{"compound": "Sc8CN3S3", "space_group": "R-3m, no. 166", "method": "r2SCAN", "S 3p orbital occupancy per atom": 4.8, "normalized first moment of the occupied S 3p projected density of states about E_F [eV]": -5.04}
{"compound": "Pd3B", "space_group": "Pnma, no. 62", "method": "r2SCAN", "product of resistivity and electron mean free path along the least favourable axis [×10⁻¹⁶ Ω m²]": 19.4}
{"compound": "Sr2ZnNbO6", "space_group": "R-3, no. 148", "method": "r2SCAN", "magnetization [T]": 0.093, "DOS spin polarization at E_F [%]": -86}
{"compound": "ScTa2(P2O7)3", "space_group": "P2_1/c, no. 14", "method": "r2SCAN", "ΔE_f [eV/atom]": -2.66}
{"compound": "Cd2Nb2O7", "space_group": "Ima2", "method": "r2SCAN", "V/N [Å^3/atom]": 12.8, "observed": "Cd2Nb2O7 (Fd-3m): volume 12.67 Å³/atom (diffraction)"}
{"compound": "TlMgAsI6", "space_group": "P312, no. 149", "method": "r2SCAN+rVV10", "V_zz at the As nucleus [×10²¹ V/m²]": 0.00, "V_zz at the I nucleus [×10²¹ V/m²]": 41.7, "η_Q(I)": 0.75, "absolute value of the nuclear quadrupole coupling constant of iodine [MHz]": 693, "highest I NQR frequency [MHz]": 191}
{"compound": "Li2Ni2PtO6", "space_group": "C2/m, no. 12", "method": "r2SCAN+U", "electron effective mass at 20° from the normal to the bc plane [m₀]": 0.97, "effective electron mass in the b direction [m₀]": 1.5, "m_e* (20° from [001]) [m₀]": 7.1}
{"compound": "V6CrFe", "space_group": "C2/m", "method": "r2SCAN", "mean Bader basin volume V_Bader of V [Å3]": 12.2, "mean Bader basin volume V_Bader of Cr [Å3]": 13.9, "mean Bader basin volume V_Bader of Fe [Å3]": 15.5}